compound & symmetry & case & measured & theory & remark & result \\
\hline
CdI2-type SiS2 & - & - & SiS2 (I-42d): volume 21.34 Å³/atom (diffraction) & PBEsol+D3(BJ) & - & volume 16.8 Å³ per atom \\
Ba4Ga3Ge & Pmm2 & - & - & MS-B86bl & - & density of states within about 0.2 eV of the Fermi level 0.995 states/eV per atom \\
orthorhombic CdBe4S2Se3 & Imm2 & - & - & HSE06 & doubtful & mean electron mass 0.48 electron masses \\
orthorhombic Mg5Zn & Amm2 & - & - & HSE06 & - & calculated band gap 0.00 eV \\
rhombohedral Sc4RuPd2Zn & R-3m & - & - & HSE06 & - & lowest optical phonon at the zone centre (negative if imaginary) 90.86 cm⁻¹ \\
orthorhombic ordered TiMo0.5W0.5Ag3Al3 & Fmmm & - & - & mBEEF & - & density of states within about 0.4 eV of the Fermi level 0.653 states/eV per atom \\
tetragonal Pd2AuSn & P4/mmm & - & - & MACE-MPA-0 (machine-learned potential) & - & elastic constant C44 32.64 GPa; Poisson's ratio (Hill average) 0.385; longitudinal speed of sound in a polycrystal 3.645 km/s; transverse speed of sound in a polycrystal 1.579 km/s; elastic Debye temperature 204.3 K \\
orthorhombic Pd5Cu & Cmmm & +1.5% equibiaxial strain in (001) & - & r2SCAN & - & lattice constant a 3.924 Å; lattice constant b 11.81 Å; lattice constant c 3.769 Å; density 11.32 g/cm³; mean distance to the nearest neighbour 2.697 Å; shortest distance from Cu to its first shell of neighbours 2.701 Å \\
monoclinic La4As2SSe2 & C2/m & +1% axial strain in the [010] direction & - & r2SCAN & - & volume 29.2 Å³ per atom \\
tetragonal Sr2Ti2Sb2OF2 & I4/mmm & +1% equibiaxial strain in (001) & - & r2SCAN & - & density of states within about 0.2 eV of the Fermi level 0.412 states/eV per atom; energy relative to the unstrained cell 1.904 meV/atom; mean in-plane stress, positive in tension 1.630 GPa \\
NdNi4Cu & Cmmm & - & - & vdW-DF2 & doubtful & density of states within about 0.2 eV of the Fermi level 0.919 states/eV per atom; spin polarisation near the Fermi level 18.82 % \\
orthorhombic NiVO4 & Imma & -1.2% equibiaxial strain in (001) & - & PBEsol & - & net moment 0.00 μB per atom \\
Pd5CdSb & P4/mmm & - & - & PBEsol & - & volume 16.9 Å³ per atom \\
TiCo2NiSi5 & P3m1 & - & - & r2SCAN & - & density 5.102 g/cm³; mean distance to the nearest neighbour 2.299 Å; lattice constant a 3.829 Å; lattice constant c 9.354 Å; mean distance from the Ti site to its 10 nearest neighbours 2.583 Å \\
cubic TaRuCoGa & F-43m & -1% equibiaxial strain in (111) & - & r2SCAN & - & calculated band gap 0.00 eV \\
Zr2Al3 & Fdd2 & - & - & LDA & - & density of states within about 0.2 eV of the Fermi level 0.592 states/eV per atom \\
rhombohedral ordered In0.2Al0.8As0.8Sb0.2 & R3m & +0.5% equibiaxial strain in (0001) & - & GFN1-xTB (tight binding) & - & volume 23.3 Å³ per atom \\
tetragonal MgHf2Ni9 & P4/mmm & +2.4% equibiaxial strain in (001) & - & r2SCAN & - & calculated band gap 0.00 eV \\
monoclinic Si2SO3 & Cc & P1 configuration, 54% heteroatomic pairs & - & SevenNet-l3i5 (machine-learned potential) & - & volume 16.6 Å³ per atom \\
monoclinic Hf3SnC4 & Pm & - & - & WC & doubtful: it includes the strain energy of another functional's geometry & energy of formation 0.17 eV per atom \\
MgCu2SiSe4 & Pmn21 & - & - & PBEsol & - & mean electron mass 0.12 electron masses \\
orthorhombic Y8AsPS4 & Amm2 & - & - & r2SCAN & - & volume 23.2 Å³ per atom \\
cubic AgTlGeF6 & F-43m & - & - & PBEsol & without LO-TO splitting & top optical phonon 571 cm⁻¹ \\
cubic HfTa3 & Fm-3m & - & - & LDA & - & bulk modulus 187 GPa \\
Ga4P3N & Pm-3m & - & - & BEEF-vdW & doubtful & density of states within about 0.2 eV of the Fermi level 0.479 states/eV per atom \\
rhombohedral AuInSe2 & R-3m & - & - & HSE06 & - & calculated smallest direct gap 1.059 eV \\
trigonal InBSb2 & P3m1 & - & - & PBEsol & - & energy of formation 0.34 eV per atom \\
tetragonal Ni5AuIn2 & I4/mmm & - & - & PBEsol & - & net moment 0.05 μB per atom \\
monoclinic NbCo3NiAg & Cm & Cm configuration, 42% heteroatomic pairs & - & HSE06 & doubtful: it includes the strain energy of another functional's geometry & energy of formation 0.05 eV per atom \\
rhombohedral Zr3PO & R3 & R3 configuration, 62% heteroatomic pairs & - & r2SCAN & - & density 6.101 g/cm³; mean distance to the nearest neighbour 2.343 Å; lattice constant a 5.965 Å; lattice constant c 33.98 Å \\
trigonal In4Ga2Se5S & P3m1 & +2.4% axial strain in the [1-100] direction & - & HSE06+D3 & - & volume 28.1 Å³ per atom \\
Sr3ZrTi2O9 & Cmmm & at 6 GPa & - & vdW-DF3-opt1 & - & volume 12.2 Å³ per atom \\